DFT-PBE gives tantalum vanadium nitride (TaVN$_{2}$) [P$\bar{6}$m2, No. 187] a mean atomic volume of 10 A^3/atom.
PET-MAD-S 1.6 (machine-learned potential) predicts that zinc carbide (Zn$_{2}$C) [P4$_{2}$/mnm, No. 136] has a bulk modulus B$_{0}$ of 132 GPa.
DFT (LDA) predicts that a 2D sheet of ScNbP$_{2}$Br$_{2}$ [Pm, No. 6] (2-layer) (remark: doubtful) has an IP of 5.9 eV.
PBEsol+D3(BJ) gives a (110)-oriented film of Cd$_{2}$As$_{2}$O$_{7}$ (about 11 Å thick, with selenium in place of the outermost oxygen) an electron affinity χ of 4.6 eV.
DFT (LDA) gives a 2D sheet of 1T-PtSe$_{2}$ (1L nanosheet) an IP of 5.9 eV.
DFT-PBE gives InGa2As2Bi [P3m1] a mean atomic volume of 29 A^3/atom.
PET-OMAD-S (machine-learned potential) gives the (100) facet of magnesium copper tin selenide (MgCu$_{2}$SnSe$_{4}$) [C2/m, No. 12] (6.3-Å-thick slab) a surface formation energy of 0.4 J/m².
r2SCAN+SOC gives a neutral Hf antisite on the Zr site (Hf$_\text{Zr}$) in hafnium zirconium nitride (Hf$_{3}$Zr$_{2}$N$_{5}$) [R$\bar{3}$m, No. 166] (30-atom cell, μ$_{i}$ = μ$_{i}$(pure element)) (remark: doubtful: it includes the strain energy of another functional's geometry) a formation enthalpy of 0.1 eV.
DFT-PBEsol gives the La-Pt-Ga compound LaPt$_{3}$Ga$_{2}$ [P6/mmm, No. 191] a DOS near E$_{F}$ (about ±0.4 eV) of 0.389 states/eV per atom.
DFT-PBE predicts that Cs$_{2}$SnBr$_{2}$ClI$_{3}$ [Fmm2, No. 42] has a ρ$_{calc}$ of 4.033 g/cm³, an average nearest-neighbour interatomic distance of 3.019 Å, a cell length a of 11.54 Å, a b of 11.71 Å, a c-axis lattice parameter of 11.71 Å and a ⟨d$_{NN}$⟩ for Cl of 2.493 Å.
DFT-r2SCAN predicts that the Nb-Co-Ni compound NbCo$_{2}$Ni [P4/mmm, No. 123] (remark: doubtful: the average over energy may be far from the value at the Fermi level itself, and can even change the other way) has a spin polarisation of the electronic states near the Fermi level of -60.26 %.
DFT (LDA) predicts that the (110) facet of Cr-Fe-Co-Zn compound CrFeCoZn [F$\bar{4}$3m, No. 216] (6.1-Å-thick slab) has a WF of 4.4 eV.
r2SCAN+D3(BJ) gives M'-YTaO$_{4}$(010) [P2/c, No. 13] (5.5-Å-thick slab) a surface formation energy of 0.9 J/m².
DFT (LDA) gives a neutral Ga vacancy (V$_\text{Ga}$) (site 1 of 5) in indium gallium nitride (In$_{3}$Ga$_{5}$N$_{8}$) [P3m1, No. 156] (48 atoms per supercell) a total spin magnetic moment of the cell of 2.969 Bohr magnetons and a largest local magnetic moment (spin contribution) of 0.710 Bohr magnetons.
HSE06@PBE gives the (010) surface of HgP4 [P21/c] (15.6 Å film) a computed energy gap of 1.1 eV.
DFT-PBEsol gives Sn$_{2}$SiGeSe$_{8}$ [P$\bar{1}$, No. 2] a ΔH$_{f}$ of -0.2 eV per atom.
DFT-PBEsol predicts that a Ba substitutional on Rb (Ba$_\text{Rb}$) in rubidium chloride (RbCl) [Cmmm, No. 65] (-1.2% equibiaxial strain parallel to (110), Ba doping level 12.5%) has a cell length a of 5.432 Å, a b of 5.550 Å, a c-axis lattice parameter of 3.841 Å, a ⟨d⟩ from the doped site to its 8 NNs of 3.265 Å and a volume change per atom of 0.443 %.
DFT-PBEsol gives bcc Ta(110) (4.7-Å-thick slab) a WF of 4.7 eV. Experimentally, it has a work function of 4.8 eV (bcc, (110) face).
DFT (LDA) gives the Ba-Pb compound BaPb$_{3}$ [R$\bar{3}$m, No. 166] a cell length a of 7.191 Å, a c-axis lattice parameter of 25.16 Å, a ρ$_{calc}$ of 10.07 g/cm³, an average nearest-neighbour interatomic distance of 3.321 Å and a shortest interatomic contact of 3.162 Å. As measured, BaPb3 (R-3m) has a = 7.287, c = 25.77 Å (hR9) and a density of 9.62 g/cm³ (Mg3In type, single crystal, X-ray density, single-crystal X-ray diffraction).
r2SCAN+D4 predicts that the (11$\bar{2}$0) facet of indium gallium nitride (InGaN$_{2}$) [P3m1, No. 156] (6.7-Å-thick slab) has an IP of 5.6 eV.
revPBE+D3(BJ) gives a 2D sheet of In$_{3}$Ga$_{3}$Se$_{4}$Te$_{2}$ [Cm, No. 8] (1L nanosheet) a computed energy gap of 1.5 eV.
RPBE predicts that substitutional Zn on the B site in PbB2GeO6 [R-3, rhombohedral] (site fraction 1/8) has a total spin magnetic moment of the cell of 1 Bohr magnetons and a largest local magnetic moment (spin contribution) of 0.135 Bohr magnetons.
DFT-PBEsol predicts that a 2D sheet of Ge$_{3}$H has a computed energy gap of 0.4 eV.
DFT-PBE gives a Ta substitutional on Mo (Ta$_\text{Mo}$) in a sheet of tungsten molybdenum telluride (WMoTe$_{4}$) (doped with 25% tantalum) (remark: doubtful: the average over energy may be far from the value at the Fermi level itself, and can even change the other way) a DOS near E$_{F}$ (about ±0.4 eV) of 0.285 states/eV per atom.
DFT-r2SCAN gives Sn$_{2}$Sb$_{2}$Te$_{5}$(010) [Cm, No. 8] (12.4-Å-thick slab) an electron affinity χ of 4.0 eV.
DFT-PBEsol predicts that rock-salt PbSe(110) (8.6-Å-thick slab) has an electron affinity χ of 3.6 eV. In experiments on PbSe (Fm-3m), the electron affinity is 4.2 eV.
DFT-PBE gives the (001) surface of Sr2CuO4 [I4/mmm] (12.4 Å film) a WF of 3.8 eV.
PET-MAD-S 1.6 (machine-learned potential) predicts that the (110) facet of TiO$_{2}$(B) [C2/m, No. 12] (3.6-Å-thick slab) has a surface formation energy of 0.7 J/m². In experiments on TiO2 (rutile, P42/mnm), the mean surface energy is 2.2 J/m² (surface enthalpy).
PET-OMAD-S (machine-learned potential) gives a neutral Si vacancy (V$_\text{Si}$) in WGeSi [C2/m, No. 12] (36-atom cell, μ$_{i}$ = μ$_{i}$(pure element)) a formation enthalpy of 2.2 eV.
PET-OMAD-S+D3(BJ) (machine-learned potential) gives Cd substituting for Ga (next to 3 As and 1 P) in CuPt-ordered Ga2PAs [R3m] (1 in 14) a substitution energy of 1.3 eV.
DFT-PBE gives In$_{2}$BN$_{3}$ [Cmc2$_{1}$, No. 36] (remark: doubtful: it includes the strain energy of another functional's geometry) a ΔH$_{f}$ of -0.1 eV per atom.
DFT-PBEsol predicts that a neutral O vacancy (V$_\text{O}$) in NaSbO$_{2}$ [C2/c, No. 15] (32 atoms per supercell) has a computed largest E$_{g}$ near the Fermi energy of 0.691 eV and a computed HOMO-LUMO energy gap ΔE$_{HL}$ of 0.691 eV.